According to MACE-MPA-0 (machine-learned potential), Cr$_3$V in Immm has a formation energy of 0.0 eV per atom. According to HISS, SiS$_2$ in P3$_2$21 (at 1.5 GPa) (remark: without LO-TO splitting) has a highest zone-center phonon of 582 cm⁻¹. When SiS2 (bulk chain structure of edge-sharing tetrahedra, Ibam) at ambient pressure is measured, the highest zone-centre phonon is 630 cm⁻¹ (Raman). According to PET-OMAD-S (machine-learned potential), ordered ScTe$_{0.5}$Se$_{0.5}$ in P$\bar{6}$m2 (remark: without LO-TO splitting) has a highest zone-center phonon of 248 cm⁻¹. According to B3LYP, LaSrI$_5$ in C2/c has a calculated band gap of 3.6 eV. According to GGA-PBEsol, IrBaGe$_2$ in R$\bar{3}$m has a density of 8.815 g/cm³, a mean distance to the nearest neighbour of 2.718 Å, a lattice constant a of 4.197 Å, a lattice constant c of 17.59 Å and a mean distance from the Ba site to its 6 nearest neighbours of 3.254 Å. According to WC, Pd$_3$ScZn$_2$ in P4/mmm (on the lattice of Mg2ScPd3) has a calculated band gap of 0.0 eV. At the r2SCAN+D3(BJ)-ATM+SOC level, Hf$_3$Ba$_4$O$_{10}$ in I4/mmm (+1.5% shear strain between [100] and [001]) shows an energy relative to the unstrained cell of 0.690 meV/atom and a shear stress of 0.959 GPa. At the SevenNet-l3i5 (machine-learned potential) level, Zn$_4$NiY in R3m (remark: doubtful: the cell is unstable against strain in DFT) shows an elastic constant C44 of 11.56 GPa, a Poisson's ratio (Hill average) of 0.432, a longitudinal speed of sound in a polycrystal of 3.807 km/s, a transverse speed of sound in a polycrystal of 1.315 km/s and an elastic Debye temperature of 175.8 K. At the r²SCAN level, CaO$_2$ in C2/c (remark: without LO-TO splitting) shows a highest zone-center phonon of 892 cm⁻¹. At the HSE level, Pt$_3$Ba in R$\bar{3}$m shows a density of states within about 0.2 eV of the Fermi level of 0.391 states/eV per atom. According to optB88-vdW, ZrTaAl4 in F-43m (remark: doubtful: it includes the strain energy of another functional's geometry) has a formation energy of -0.3 eV per atom. At the MACE-MPA-0 (machine-learned potential) level, ZnAu$_2$Hf in P4/mmm shows a shear modulus (Hill average) of 35.53 GPa, a Young's modulus (Hill average) of 96.77 GPa, an elastic constant C11 of 138.3 GPa, an elastic constant C12 of 109.7 GPa, an elastic constant C13 of 102.6 GPa and an elastic constant C33 of 143.2 GPa.